Simulation summary

Within r2SCAN+rVV10, Zr4Co7Ge3Si3 [No. 160] is found to have a density of electronic states g(E) within roughly 0.4 eV on either side of the Fermi level of 0.498 states/eV per atom.

Within MACE-MPA-0+D3(BJ) (machine-learned potential), a neutral Te vacancy (site 2 of 8) in ordered Sn0.5Ge0.5Sb2Te4 [No. 6] (28-atom simulation cell, with respect to the elemental phases) is found to have an E_form of 1.5 eV.

Mo substituting for Ge in L12 Ni3Ge [No. 221] (1 in every 8 substituted) was studied in r2SCAN+rVV10, where its density of electronic states g(E) within roughly 0.4 eV on either side of the Fermi level equals 0.609 states/eV per atom.

PdCr2Te4 [No. 141] was studied in BLYP, where its density of electronic states g(E) within roughly 0.4 eV on either side of the Fermi level equals 0.517 states/eV per atom, its spin polarisation in the vicinity of the Fermi level equals 16.78 % and its maximum site-projected spin moment equals 3.048 μB.

The (1 0 0) facet of Sr2Fe2OSe2F2 [No. 139] (8.0 Å thick film) was studied in r2SCAN, where its total magnetic moment per atom equals 0.9 μB per atom.

A neutral Ta-on-Pt antisite (next to 6 Se) in a sheet of Pt3TaTeSe7 (36-site supercell) was studied in r2SCAN, where its density of electronic states g(E) within roughly 0.4 eV on either side of the Fermi level equals 0.138 states/eV per atom.

Within HSE06, a neutral Hf vacancy in HfNi2Si2 [P4/nmm] (40-atom cell, from the pure elements) (remark: doubtful: it includes the strain energy of another functional's geometry) is found to have an E_form of 4.4 eV.

Within r2SCAN, a neutral Hf vacancy (site 2 of 2) in ordered Sc1.5In0.5HfN3 [No. 6] (24-atom simulation cell, with respect to the elemental phases) is found to have an E_form of 3.6 eV.

Within optB88-vdW, S substituting for P (site 1 of 3) in ordered Ga0.4Al0.6P [No. 119] (1 in every 25 substituted) (remark: doubtful: it includes the strain energy of another functional's geometry) is found to have a ΔE_sub of 0.0 eV.

ordered Ta2Se1.5S1.5 [No. 6] was studied in HSE06, where its calculated bandgap equals 0.0 eV.

A (100)-oriented film of Rb2AuCuTe2 (roughly 8 angstroms thick, using the ordered phase's crystallographic axes, outermost rubidium atoms replaced by potassium) was studied in PBEsol+SOC, where its VBM depth below vacuum equals 3.6 eV.

Within HSE06, a neutral H interstitial in Cd2HgZn3Se6 [P3m1] (36-atom cell) (remark: doubtful) is found to have a total spin moment per cell of 0.500 μB and a maximum site-projected spin moment of 0.092 μB.

Within PBEsol, the (1 0 0) facet of IrCo2 [No. 12] (8.9 Å thick film) is found to have an electron work function of 5.1 eV.

ordered Hf2In0.25Ga0.25Al0.5N [No. 44] was studied in r2SCAN, where its calculated density equals 11.34 g cm⁻³, its average nearest-neighbour interatomic distance equals 2.408 angstrom, its a-axis length equals 3.194 angstrom, its unit-cell edge length b equals 28.56 angstrom, its c-axis length equals 5.528 angstrom and its average distance from Ga to its 12 nearest neighbors equals 3.080 angstrom.

A sheet of La2PbI2 [R-3m] (2 layers) was studied in HSE06+D3, where its calculated bandgap equals 0.6 eV.

The (1 1 0) facet of Sc3RuPd2 [No. 123] (9.1 Å thick film) was studied in AM05, where its electron work function equals 3.4 eV.

Ru substituting for Fe in ScMnFe4 [No. 216] (1 in every 16 substituted) was studied in r2SCAN+rVV10, where its density of electronic states g(E) within roughly 0.4 eV on either side of the Fermi level equals 0.989 states/eV per atom, its spin polarisation in the vicinity of the Fermi level equals -37.43 %, its total spin moment per cell equals 47.25 μB and its maximum site-projected spin moment equals 3.788 μB.

Pd substituting for Al in Pt3Al [I4/mcm] (25% Pd) was studied in r2SCAN, where its a-axis length equals 5.510 angstrom, its c-axis length equals 7.823 angstrom, its average distance from the dopant site to its 12 nearest neighbors equals 2.780 angstrom and its change in average atomic volume equals 0.638 %.

Ge substituting for C in ZnCN2 [No. 5] (1 in every 8 substituted) was studied in HSE06, where its calculated widest DOS gap near the Fermi level E_F equals 3.778 eV and its calculated HOMO-LUMO gap equals 3.778 eV. When undoped ZnCN2 (I-42d) is measured, the band gap is 4.32 eV (indirect gap).

Within r2SCAN+D3(BJ)-ATM, Bi substituting for Sn in Sn2GeS2Se4 [No. 12] (1 in every 6 substituted) (remark: doubtful) is found to have a total spin moment per cell of 0.001 μB and a maximum site-projected spin moment of 0.000 μB.

Within HSE12s, Zr3CrO [No. 63] is found to have a density of electronic states g(E) within roughly 0.4 eV on either side of the Fermi level of 0.560 states/eV per atom.

Within BLYP, the (11-20) facet of ZrCrAlC [No. 187] (4.6 Å thick film) is found to have a total magnetic moment per atom of 0.0 μB per atom.

Within PET-OMat-S (machine-learned potential), PtCo2RuAl4 [No. 139] is found to have a Θ_D (elastic) of 460.7 K.

Within PBEsol, Cr substituting for Fe in FeCo2S4 [No. 141] (1 in every 4 substituted) is found to have a density of electronic states g(E) within roughly 0.4 eV on either side of the Fermi level of 0.735 states/eV per atom.